| crystal | symmetry | theory | formation energy from the elements [eV/atom] | measured |
|---|---|---|---|---|
| antiferroelectric orthorhombic sodium niobate | Pbcm, No. 57 | HSE06+D3 | -2.61 | formation enthalpy = -1315.9 kJ/mol (298 K) |
| trigonal BaIr₂P₂ | P3₂21, No. 154 | DFT-r2SCAN | -0.98 | - |
| nickel orthosilicate spinel | - | r2SCAN+U | -2.05 | formation enthalpy = -1390 kJ/mol (powder, 298.15 K) |
| LaTeBr | Pnma | r2SCAN+rVV10 | -2.02 | - |
| MgWN2 | P-6m2 | DFT-r2SCAN | -1.05 | - |
| Be3GePN5 | P-4 | DFT-r2SCAN | -0.98 | - |
| CuO | P42/m | r2SCAN+U | -0.77 | CuO (tenorite, C2/c): formation enthalpy = -157.3 kJ/mol, or -0.8152 eV/atom (298 K) |
| monoclinic RbZr₄Cl₅ | P2/c, No. 13 | r2SCAN+rVV10 | -1.71 | - |
| monoclinic GdBi₁₇Sb₆TeSe₃₅ | Pm, No. 6 | r2SCAN+rVV10 | -0.44 | - |
| Ca12Si3O16(OH)4 | P-42c | DFT-PBEsol | -2.78 | - |
| hexagonal Zr₃Ga₂N₂ | P6̄m2, No. 187 | DFT-r2SCAN | -1.20 | - |
| Bi5Ga2O12 | C2/m | DFT-r2SCAN | -1.36 | - |
| rhombohedral AgIn₃₁Sn₈S₃₂ | R3, No. 146 | HSEsol | -0.56 | - |
| triclinic Li₇Mg₈Zn₁₈Ga₇O₄₀ | P1, No. 1 | DFT-r2SCAN | -2.08 | - |
| orthorhombic ordered WSe₀.₅S₁.₅ | Pbcm, No. 57 | r2SCAN+rVV10 | -0.84 | - |
| rhombohedral Zr₃Sn₂N₂ | R3̄m, No. 166 | DFT-r2SCAN | -1.18 | - |
| tetragonal Zr₃SiO₈ | I4̄2m, No. 121 | DFT-r2SCAN | -3.54 | - |
| orthorhombic LaTi₃VN₅ | Pmmn, No. 59 | DFT-r2SCAN | -1.67 | - |
| orthorhombic LaYO₂ | Pnma, No. 62 | DFT-PBEsol | -2.89 | - |
| hexagonal molybdenum disulfide (MoS₂) | P6̄m2, No. 187 | r2SCAN+rVV10 | -0.97 | MoS2 (hexagonal, P63/mmc): formation enthalpy = -275.7 kJ/mol (298 K) |
| trigonal NiCuGa₃ | P3m1, No. 156 | DFT-r2SCAN | -0.26 | - |
| orthorhombic lanthanum oxide (La₂O₃) | Pnma, No. 62 | DFT-r2SCAN | -3.59 | La2O3 (P-3m1): formation enthalpy = -1796 kJ/mol, or -3.723 eV/atom |
| tetragonal Ti₂CuHg | P4/nmm, No. 129 | DFT-r2SCAN | -0.10 | - |
| monoclinic rhenium tribromide (ReBr₃) | P2₁/m, No. 11 | r2SCAN+rVV10 | -0.44 | ReBr3 (phase not stated): formation enthalpy = -165 kJ/mol (298 K) |
| tetragonal CoNi₂OsRh₂IrPt₃ | P4mm, No. 99 | DFT-r2SCAN | -0.07 | - |
| Gd3NbO7 | Cmcm | DFT-r2SCAN | -3.57 | - |
| tetragonal neodymium aluminate (NdAlO₃) | I4/mcm, No. 140 | DFT-r2SCAN | -3.57 | NdAlO3 (perovskite, R-3c): formation enthalpy = -1794.1 kJ/mol, or -3.7189 eV/atom (298 K) |
| triclinic DyYGaAlO₆ | P1̄, No. 2 | DFT-r2SCAN | -3.33 | - |
| cubic Cd₃Sn | Pm3̄m, No. 221 | DFT-r2SCAN | 0.10 | - |
| orthorhombic Ca₃GeSe₂S₂ | Cmc2₁, No. 36 | r2SCAN+rVV10 | -1.84 | - |
| monoclinic LiZn₈InSe₇S₃ | P2/m, No. 10 | r2SCAN+rVV10 | -0.87 | - |
| LuBiMg2O6 | R3 | DFT-r2SCAN | -2.45 | - |